Q: What does DFT-LDA give for TiTaAl6 (Cmmm, No. 65) (subjected to +1.5% equibiaxial strain parallel to (001), a {110} plane of the underlying tetragonal lattice)?
A: The density of states within about 0.4 eV of the Fermi level is 0.312 states/eV per atom.

Q: What does DFT (PBEsol) give for the MgZnO2(11-20) surface (P3m1, No. 156) (d_slab = 6.5 Å)?
A: The electron affinity is 3.55 eV.

Task: estimate the PET-OMat-S (machine-learned potential) result for CaMgCo4O8 (Amm2, No. 38).
Answer: volume 9.3 Å³/atom

Q: What does r2SCAN meta-GGA give for Zn3Ag5 (Amm2, No. 38)?
A: The density is 9.509 g/cm³, the mean distance to the nearest neighbour is 2.788 Å, the lattice constant a is 4.625 Å, the lattice constant b is 5.744 Å, the lattice constant c is 9.668 Å and the mean distance from Zn to its 12 nearest neighbours is 2.829 Å.

Q: What does AM05 give for WGeSi (I4mm, No. 107)?
A: The density of states within about 0.4 eV of the Fermi level is 0.186 states/eV per atom.

Task: estimate the DFT (PBEsol) result for ZrTiSi2 (Pmn21, No. 31).
Answer: lattice constant a 3.700 Å, lattice constant b 6.698 Å, lattice constant c 5.140 Å, density 5.090 g/cm³, mean distance to the nearest neighbour 2.525 Å and shortest distance between two atoms 2.426 Å

Task: estimate the DFT (PBEsol) result for neutral Al_Sb in InAlSb2 (I-42d, No. 122) (vs. pure elements, 32 atoms/cell) (remark: doubtful).
Answer: formation energy 1.75 eV

Task: estimate the PET-MAD-S 1.6 (machine-learned potential) result for the BaCdSbF(100) surface (P4/nmm, No. 129) (d_slab = 9.3 Å).
Answer: surface energy 0.59 J/m2

Q: What does PW91 give for the (11-20) surface of ScInN2 (P3m1) (7.1 Å film)?
A: The electron affinity is 3.28 eV.

Task: estimate the DFT (PBE) result for S_N (4-fold site) in BaSiN2 (P21/c, No. 14) (on 1 of 16 sublattice sites).
Answer: calculated widest gap near the Fermi level 2.638 eV and calculated gap between filled and empty levels 0.016 eV
Experiment gives undoped BaSiN2 (Cmce) a band gap of 4.1 eV (powder, diffuse reflectance).

Q: What does SCAN give for Se_As in WZ AlAs (on 1 of 18 sublattice sites) (remark: doubtful)?
A: The net spin moment of the cell is 0.297 μB and the largest spin moment on one atom is 0.008 μB.

Q: What does DFT (PBEsol) give for the MnCu5(001) surface (P2/m, No. 10) (d_slab = 19.0 Å)?
A: The work function is 4.77 eV.